Computed values

At the GGA-PBEsol level, a neutral Zn-on-Cd antisite (site 1 of 2) in Mg2Cd2ZnTe5 (Cm) (30-atom cell) shows a theoretical largest Eg near the Fermi energy of 1.311 eV and a theoretical energy of the lowest unoccupied state relative to the highest occupied state of 1.311 eV.
At the PET-OMat-S+D3(BJ) (machine-learned potential) level, wurtzite GaSb(10-10) surface (P6₃mc) (15.2 Å film) shows a specific surface energy of 0.6 J m⁻².
At the GGA-PBEsol level, Al₂GeSiO₇ (Cm) shows a minimum nearest-neighbour distance of 1.594 angstrom.
According to SevenNet-0 (machine-learned potential), TlPb (R-3m) has a volume per atom of 32 Å3/atom.
At the GGA-PBE level, orthorhombic FeS₂(010) surface (10.8 Å film) (remark: doubtful) shows an ionization energy of 5.0 eV.
According to HSE06@PBE, the (0001) surface plane of akimotoite (MgSiO₃) (9.1 Å film) has an ionization energy of 6.5 eV.
According to rSCAN, sulvanite-type Cu3TaS4 (P-43m) (remark: doubtful: it includes the strain energy of another functional's geometry) has a formation energy from the elements of -0.7 eV/atom.
At the HSE06@PBE level, Mg₂AsBr (P-6m2) shows a theoretical VBM–CBM gap of 1.3 eV.
At the SevenNet-l3i5 (machine-learned potential) level, zinc-blende HgSe(110) surface (F-43m) (11.1 Å film) shows a specific surface energy of 0.1 J m⁻².
In the lab, undoped Cu2O (cuprite, Pn-3m) shows a band gap of 2.17 eV. According to r²SCAN, Cl substituting for O in Cu2O (Pn-3m) (1 in 8) has a theoretical largest Eg near the Fermi energy of 0.794 eV and a theoretical energy of the lowest unoccupied state relative to the highest occupied state of 0.000 eV.
At the GGA-PBEsol level, CsKSe (F-43m) shows a theoretical VBM–CBM gap of 1.8 eV.
According to MACE-MPA-0 (machine-learned potential), ZrPbSi3Ge5 (Imm2) has an ω_max(Γ) of the simulation cell of 311.9 cm^-1.
According to GGA-PBEsol, Zn substituting for Ga (next to 2 As and 2 Sb) in Ga3AsSb2 (Cm) (1 in 15) has a lattice constant a of 7.305 angstrom, a b-axis length of 12.62 angstrom, a unit-cell edge length c of 4.200 angstrom, an average of the 4 shortest interatomic distances from the doping site of 2.537 angstrom and a change in cell volume per atom of -0.616 %.
According to GGA-PBEsol, the (110) surface of Pt2Pd4GeSi2 (Amm2) (6.9 Å film) has a theoretical VBM–CBM gap of 0.0 eV.
According to GGA-PBE, ZrNbC₂ (R-3m) has a density of states N(E) averaged over approximately EF ± 0.4 eV of 0.305 states/eV per atom.
At the GGA-PBEsol level, a Fe-on-Pt substitution (Fe_Pt) (12-fold site) in Pt₅HgP (P4/mmm) (1 in 20) shows a density of states N(E) averaged over approximately EF ± 0.4 eV of 0.487 states/eV per atom, a degree of spin polarisation around EF of -22.84 %, a total spin moment per cell of 3.503 μ_B and a max. atomic spin moment ms of 3.083 μ_B.
At the GGA-PBEsol level, Li₄Ag₂InBi(11-20) surface (R3m) (9.3 Å film) shows a nearest-neighbor distance averaged over all atoms of 2.740 angstrom, a film thickness measured between the outermost atomic centers of 7.768 angstrom and a minimum nearest-neighbour distance of 2.653 angstrom.
In experiments on bulk YCBr (C2/m), the band gap is 0 eV (a metal, no gap). At the r2SCAN+rVV10 level, a free-standing 2D crystal of YCBr (C2/m) (1 layer) shows a theoretical VBM–CBM gap of 0.0 eV.
According to MACE-MPA-0 (machine-learned potential), a neutral O interstitial (Oᵢ) in Ge₃SSeTe (Cm) (24-atom cell, from the pure elements) has an E_f of -1.2 eV.
At the LDA level, NaLiC2 (C2) shows a theoretical largest Eg near the Fermi energy of 3.392 eV and a theoretical energy of the lowest unoccupied state relative to the highest occupied state of 3.392 eV.
At the HSE level, a Ti-on-Nb substitution (Ti_Nb) in Ba₃MgNb₂O₉ (P-3m1) (25% Ti) shows a theoretical energy of the lowest unoccupied state relative to the highest occupied state of 0.000 eV.
According to HSE, the (010) surface of Sr3P4 (Fdd2) (12.9 Å film) has an ionization energy of 3.6 eV.
At the MACE-MPA-0 (machine-learned potential) level, the neutral C vacancy (V_C) (next to 1 Ge and 3 Pb) in Pb₃SiGe₂C₆ (P31m) (36-atom cell, from the pure elements) shows an E_f of -1.8 eV.
At the LDA level, the (100) surface of Ga3SbS4 (I4/mmm) (13.5 Å film) (remark: doubtful: it includes the strain energy of another functional's geometry) shows a specific surface energy of 0.3 J m⁻².
According to rev-vdW-DF2, the neutral Pd vacancy (V_Pd) (site 2 of 2) in PdSeS (P2₁/c) (24-atom cell, from the pure elements) has an E_f of 1.4 eV.
At the r²SCAN level, the neutral Al vacancy (V_Al) (site 4 of 4) in Ti₂NbAl₉ (P-1) (24-atom cell, from the pure elements) shows an E_f of 2.6 eV.
At the LDA level, B2 RuAl(110) surface (Pm-3m) (6.3 Å film) shows a nearest-neighbor distance averaged over all atoms of 2.539 angstrom, a film thickness measured between the outermost atomic centers of 4.161 angstrom and a minimum nearest-neighbour distance of 2.526 angstrom.
According to r²SCAN, ordered In₀.₅Al₀.₅As (Cm) has a CBM effective mass of 0.09 mₑ.
According to GGA-PBE, MgHfN₂(110) surface (I-42d) (5.1 Å film) has a CBM depth below vacuum of 2.7 eV.
According to LDA, ordered Zr₀.₅Hf₀.₂₅Ti₀.₂₅O₂ (P1) has a ΔE_mix vs. Pc ZrTiO₄ and Pc ZrHfO₄ of 11.95 meV atom⁻¹.
When Y2Cl3 (C2/m) is measured, a = 15.144, b = 3.825, c = 10.077 Å (powder, Guinier X-ray diffraction, on the paper's own axes). According to GGA-PBE, Y2Cl3 (C2/m) has a lattice constant a of 15.93 angstrom, a b-axis length of 3.850 angstrom, a unit-cell edge length c of 10.40 angstrom, a density of 3.426 g/cm^3, a nearest-neighbor distance averaged over all atoms of 2.743 angstrom and a cell angle beta (conventional cell) of 120.3 deg.
At the GGA-PBEsol level, TiRuGe(001) surface (P4/nmm) (18.2 Å film) shows a nearest-neighbor distance averaged over all atoms of 2.581 angstrom, a film thickness measured between the outermost atomic centers of 15.50 angstrom and a minimum nearest-neighbour distance of 2.549 angstrom.